Calculated properties

| Formula | Space group | System | Theory | Result | experiment |
|---|---|---|---|---|---|
| BaPd2O4 | I4_1/a | - | DFT (r2SCAN) | density 6.73 g/cm³; energy above competing phases 76 meV/atom; cohesive energy 4.37 eV/atom; states at Fermi level 0.46 per eV per atom | - |
| Ge4Te3S | R3m | (11-20) surface | the study of adsorption in HSE06+D4 (starting from r²SCAN+rVV10's structures) | adsorption energy of O by HSE06+D4 1.15 eV; adsorption energy of S by HSE06+D4 0.34 eV; adsorption energy of O less that of S by HSE06+D4 0.81 eV | - |
| α-tellurium(IV) oxide | - | - | DFT (r2SCAN) | magnetic moment 0.0 μB/atom | - |
| KNaS3 | Cmc21 | - | DFT (r2SCAN) | electronic permittivity by r2SCAN 3.91 | - |
| La3IrCd3(11-20) slab | R-3 | - | DFT (r2SCAN) | work function 3.3 eV | - |
| Hf5MoSi4 | P4/m | - | DFT (r2SCAN) | density 10.60 g/cm³; energy above competing phases 7 meV/atom; cohesive energy 6.43 eV/atom; states at Fermi level 0.37 per eV per atom | - |
| CuAl2S4 | Fd-3m | neutral vacancy on the copper sublattice (VCu), Cu-rich | DFT (r2SCAN) | formation energy 2.3 eV | - |
| La2GeS | I41/amd | - | r²SCAN+rVV10 | bulk modulus 69 GPa | - |
| ordered SbTe0.5S2.5 | Cmcm | - | hybrid DFT (HSE06) | theoretical least direct gap 0.82 eV | - |
| K2Y2B2P4O16(OH)2 | P-1 | - | DFT (r2SCAN) | depth of the self-trapped hole's level 3.42 eV; hole self-trapping energy 1.076 eV | - |
| Sr8As5I | I-4 | - | r²SCAN+rVV10 | volume 31 Å³/atom | - |
| Sr2RhHfO6 | C2/m | - | DFT (r2SCAN) | density 7.16 g/cm³; energy above competing phases 0 meV/atom; cohesive energy 6.00 eV/atom; states at Fermi level 0.38 per eV per atom | - |
| Fe8Al | I4/mmm | - | DFT (r2SCAN) | largest atomic moment 2.77 μB; magnetisation 2.24 T; size of the spin polarisation at Fermi level 47 %; lead of parallel spins over the best other order 220 meV per magnetic atom | - |
| Ag3InGa20S32 | I-42m | - | hybrid DFT (HSE06) | theoretical band gap with spin-orbit coupling 1.32 eV; density 3.70 g/cm³; energy above competing phases 29 meV/atom | - |
| FeCo2B | Pnma | - | DFT (r2SCAN) | elongation of the equilibrium shape 1.011; flatness of the equilibrium shape 1.04; share of the equilibrium shape on its main form of face 20 %; mean surface energy of the equilibrium shape 2.66 J/m²; formation energy of a 5 nm particle 0.017 eV per atom; sphericity of the equilibrium shape 0.97 | - |
| calcium metagermanate | Cmcm | - | r²SCAN+rVV10 | formation energy -2.5 eV/atom | CaGeO3 (P-1): formation enthalpy = -1280 kJ/mol (298 K, thermochemical tables) |